First-principles data

[DFT (r2SCAN)] D022 Pd3In: volume = 16.0 Å³/atom
[r2SCAN+rVV10] Rb2CuRhBr6 (No. 225): volume = 26.9 Å³/atom
[r2SCAN+rVV10] AcTe3 (No. 63): volume = 34.3 Å³/atom
[r2SCAN+rVV10] NaCl-type scandium monobismuthide: volume = 26.8 Å³/atom
[DFT (r2SCAN)] Th3Si5H (No. 189): volume = 20.0 Å³/atom
[vdW-DF-cx] Tl2ZnSe2S2 (No. 5): volume = 25.8 Å³/atom
[DFT (r2SCAN)] LiLa3O2N2 (No. 8): volume = 17.2 Å³/atom
[DFT (r2SCAN)] sodium magnesium orthophosphate (No. 82): volume = 14.0 Å³/atom; vs experimental value: NaMgPO4 (P212121): volume = 10.93 Å³/atom (293 K, diffraction)
[HSE06+D3] molybdenum sulfoselenide (No. 187): volume = 17.9 Å³/atom
[r2SCAN+rVV10] KLaSiS4 (P21): volume = 25.4 Å³/atom
[DFT (r2SCAN)] Rb2PbGeBr6 (P21): volume = 35.2 Å³/atom
[DFT (r2SCAN)] Li2ZnAl (No. 216): volume = 14.7 Å³/atom
[DFT (r2SCAN)] KCu2As (P4/nmm): volume = 23.4 Å³/atom
[DFT (r2SCAN)] HfGeS (No. 129): volume = 17.4 Å³/atom; vs experimental value: volume = 17.25 Å³/atom (diffraction)
[vdW-DF-cx] NbSbS2 (No. 194): volume = 20.5 Å³/atom
[r2SCAN+rVV10] SnTaSe2 (No. 187): volume = 23.3 Å³/atom